DFT results

At the PBEsol level, TiZr2NbN4 [No. 123] shows a V/N of 11 Å³ per atom. At the TPSS level, antifluorite PbMg2 shows a V/N of 27 Å³ per atom. In the lab, it shows a volume of 26.62 Å³/atom (diffraction). According to r2SCAN, 2H-Si0.5Ge0.5 (biaxial ε∥ = +1.2%, (0001) plane) has a V/N of 22 Å³ per atom. According to WC, half-Heusler BiNiLu has a V/N of 21 Å³ per atom. At the Tersoff (force field) level, 3C-SiC (-2% strain applied along the [001] axis) shows a V/N of 10 Å³ per atom. Measurements on unstrained SiC (F-43m) find a volume of 10.35 Å³/atom (diffraction). At the RPBE+D3 level, In2Au [No. 225] shows a V/N of 25 Å³ per atom. When it is measured, the volume is 22.91 Å³/atom (diffraction). At the r2SCAN level, B2 CuPd [No. 221] (biaxial ε∥ = +3%, (110) plane) shows a V/N of 14 Å³ per atom. When unstrained CuPd (Pm-3m) is measured, the volume is 13.34 Å³/atom (diffraction). At the PET-OMAD-S (machine-learned potential) level, L10 PtZn [P4/mmm] (at 5 GPa) shows a V/N of 14 Å³ per atom. When PtZn (P4/mmm) at ambient pressure is measured, the volume is 14.40 Å³/atom (diffraction). At the PET-OMAD-S (machine-learned potential) level, rock salt KF shows a V/N of 19 Å³ per atom. As measured, KF (Fm-3m) has a volume of 19.11 Å³/atom (diffraction). According to r2SCAN, TiW7 [No. 115] has a V/N of 16 Å³ per atom. At the GFN1-xTB (tight binding) level, cubic BAs [No. 216] (at 3 gigapascals) shows a V/N of 13 Å³ per atom. In the lab, BAs (F-43m) at ambient pressure shows a volume of 13.63 Å³/atom (diffraction). According to r2SCAN, ordered Sn0.25Si0.75 [No. 42] has a V/N of 25 Å³ per atom.